Computed values

Crystal & Space group & Case & Functional & Remark & Result & experiment \\
\hline
Pt₂Si₃ & #194 & +1% uniaxial deformation along [11-20] & OFR2 & - & calculated band gap 0.00 eV & - \\
BaIrPtO₆ & #149 & biaxially strained by +1% in the (0001) plane & M06-SX & - & net magnetic moment 0.33 μB per atom & - \\
CdMnGe & P4/nmm & on the lattice of CdMnSi & HSEsol & - & net magnetic moment 0.00 μB per atom & - \\
tetragonal perovskite SrSnO₃ & - & biaxially strained by +3% in the (001) plane & PBEsol & - & mean electron effective mass 0.28 electron masses & - \\
PbSnO3 & R-3c & - & HSE06+BSE & - & reflectance at 589 nm 18.71 %; refractive index at 589 nm 2.524 & - \\
ScRhGe & #189 & -1.6% uniaxial deformation along [11-20] & SevenNet-l3i5 (machine-learned potential) & - & energy relative to the unstrained cell 1.554 meV/atom; uniaxial stress, positive in tension -1.847 GPa & - \\
alpha-AgGaO2 & R-3m & - & HSE06 & - & volume 12.1 Å³ per atom & AgGaO2 (Pna21): volume 13.59 Å³/atom (293 K, diffraction) \\
BiNbO₄ & #15 & biaxially strained by -1.5% in the (010) plane & r2SCAN & - & volume 13.0 Å³ per atom & unstrained BiNbO4 (P-1): volume 13.55 Å³/atom (diffraction) \\
LiIrSn₂ & #63 & - & rMGGAC & - & density of states within about 0.2 eV of the Fermi level 0.336 states/eV per atom & - \\
KNa2Bi & Pmmn & - & PET-MAD-S 1.6 (machine-learned potential) & - & shear modulus (Hill average) 8.79 GPa; Young's modulus (Hill average) 21.37 GPa; Poisson's ratio (Hill average) 0.216; longitudinal speed of sound in a polycrystal 2.645 km/s; transverse speed of sound in a polycrystal 1.592 km/s; elastic Debye temperature 159.9 K & - \\
WTa₃Co₇Cu & #156 & - & PBEsol & - & volume 12.2 Å³ per atom & - \\
Ni3S4 & Fd-3m & - & r2SCAN & - & volume 14.8 Å³ per atom & volume 15.10 Å³/atom (diffraction) \\
monoclinic AlNbO₄ & #12 & -0.75% uniaxial deformation along [010] & PBEsol & - & volume 11.7 Å³ per atom & - \\
BaLuAgS₂Te & #63 & - & PET-MAD-S 1.6+D3(BJ) (machine-learned potential) & without LO-TO splitting & highest zone-center phonon frequency 269 cm⁻¹ & - \\
Sc4S3 & Cmmm & +3.38% shear strain between [010] and [100] & PBEsol & - & density of states within about 0.2 eV of the Fermi level 0.466 states/eV per atom; energy relative to the unstrained cell 2.562 meV/atom; shear stress 1.316 GPa & - \\
Zr2AlC MAX phase & P63/mmc & - & HSE06 & - & calculated band gap 0.00 eV & - \\
Al₄NP₂Sb & #6 & - & PET-MAD-S 1.6 (machine-learned potential) & - & volume 19.3 Å³ per atom & - \\
Co₅Ni & #65 & - & SevenNet-0 (machine-learned potential) & without LO-TO splitting & highest zone-center phonon frequency 261 cm⁻¹ & - \\
Pt₂SiSn & #43 & - & PBEsol & - & density of states within about 0.4 eV of the Fermi level 0.395 states/eV per atom; shear modulus (Hill average) 36.81 GPa; Young's modulus (Hill average) 102.7 GPa; Poisson's ratio (Hill average) 0.394; longitudinal speed of sound in a polycrystal 4.077 km/s; transverse speed of sound in a polycrystal 1.702 km/s & - \\
Sn3Ge2Si & P3m1 & +1.5% biaxial strain in the (0001) plane & r2SCAN & - & lattice constant a 4.362 Å; lattice constant c 21.13 Å; density 5.050 g/cm³; mean distance to the nearest neighbour 2.612 Å; shortest distance from Ge to its first shell of neighbours 2.405 Å; longest distance from Ge to its first shell of neighbours 2.669 Å & - \\
Be₂HgZnTeSe₃ & #8 & biaxially strained by +0.8% in the (001) plane & r2SCAN & - & volume 23.1 Å³ per atom & - \\
Zn₂HfZrN₄ & #10 & - & r2SCAN & doubtful & mean electron effective mass 0.58 electron masses & - \\
In₂Al₂As₃Sb & #160 & in the In₂Al₂P₃Sb lattice & PBEsol & - & density of states within about 0.2 eV of the Fermi level 0.062 states/eV per atom & - \\
Ni₃Ag₃Ga₂ & #47 & - & PBEsol & - & formation energy -0.07 eV per atom & - \\